Computed values

CaSiTeO6 (P312) by r2SCAN meta-GGA => volume 12 Å³/atom
pyrite-type nickel disulfide by r2SCAN meta-GGA => volume 15 Å³/atom; vs measured: volume = 15.24 Å³/atom (135 K, diffraction)